First-principles data

BiCuCoSn (P3m1) was studied in PET-OMat-S (machine-learned potential), where its enthalpy of formation equals 0.08 eV/atom.

Within r2SCAN, O4TaW (Cmmm) (remark: doubtful: it includes the strain energy of another functional's geometry) is found to have an enthalpy of formation of -2.39 eV/atom.

Within PET-MAD-S 1.6+D3(BJ) (machine-learned potential), PtS6Se2Sn3 (Cm) is found to have an enthalpy of formation of -0.54 eV/atom.

Within PBE+D3(BJ), SnTiS4 (P2/m) is found to have an enthalpy of formation of -0.89 eV/atom.

As measured, Bi2SeTe2 (R-3m) has a formation enthalpy of -102 kJ/mol (at 298 K, by electromotive force measurements). Bi2SeTe2 (C2/m) was studied in LDA, where its enthalpy of formation equals -0.15 eV/atom.

Within PBEsol, ordered Sn1.5Si3.5C (P3m1) is found to have an enthalpy of formation of 0.79 eV/atom.

As measured, NiAl (Pm-3m) has a formation enthalpy of -133 kJ/mol (give or take 0.018, at room temperature, by solution calorimetry). Within PET-OMat-S (machine-learned potential), NiAl (Amm2) (started as Amm2) is found to have an enthalpy of formation of -0.47 eV/atom.

Within r2SCAN, TaWSSe3 (P3m1) (remark: doubtful: it includes the strain energy of another functional's geometry) is found to have an enthalpy of formation of -0.82 eV/atom.